crystal, symmetry, theory, remark, formation energy per atom [eV atom⁻¹], experiment
Zr3Ru4Ge4, Immm, PBEsol, -, -0.64, -
CaSi4O4, I41/amd, PBEsol, doubtful: two programs disagree under PBEsol, -1.16, -
NbNi7, Fm-3m, OFR2, doubtful: it includes the strain energy of another functional's geometry, -0.08, -
CH2N4, P1, RPA@r²SCAN, -, 0.32, "formation enthalpy = 236 kJ/mol, or 0.3494 eV/atom (quoted from the NIST WebBook)"
Sc4PtInAlGa, R3m, r2SCAN, -, -0.73, -
MnN2Se2, P-3m1, r²SCAN+rVV10, -, -0.41, -
SnZrSe2Te2, C2/m, OFR2, doubtful: it includes the strain energy of another functional's geometry, -0.68, -
LaIr2GaSi, I4mm, PET-OMat-S (machine-learned potential), -, -0.91, -
Mg4Au3Sb, I4/mmm, PBEsol, -, -0.46, -
Ag3TeO3F3, R3, PBEsol, -, -0.89, -
Lu4NO3, Pm-3m, SevenNet-l3i5 (machine-learned potential), -, -2.65, -
OsNi6Cu, P4/mmm, r2SCAN, "doubtful: a missing or small moment may come from starting with too little spin, or none", 0.11, -
Nb4SiC3, P63/mmc, TM, doubtful: it includes the strain energy of another functional's geometry, -0.68, -
Ta6C3N, R3, r2SCAN, -, -0.78, -
ZrGeW2Si2, Amm2, PBEsol, -, -0.02, -
KYIn2Cl6, R3, r2SCAN, -, -1.89, -
Ga4As3F3, Cm, LDA, doubtful: it includes the strain energy of another functional's geometry, -1.22, -
AgPbSeF, P4/nmm, PET-MAD-S 1.6 (machine-learned potential), -, -1.20, -
Fe4ZnGa3, R-3m, HSE06, -, 0.06, -
CaFe5, P6/mmm, SCAN, doubtful: it includes the strain energy of another functional's geometry, 0.20, -
SrCd2Sb2, P-3m1, PBEsol, -, -0.50, -
CsRbNiBr5, Imm2, PBEsol, -, -1.20, -
Mg2RhAl, P63/mmc, OFR2, -, -0.47, -
CoPO, P213, HSE06, -, -1.04, -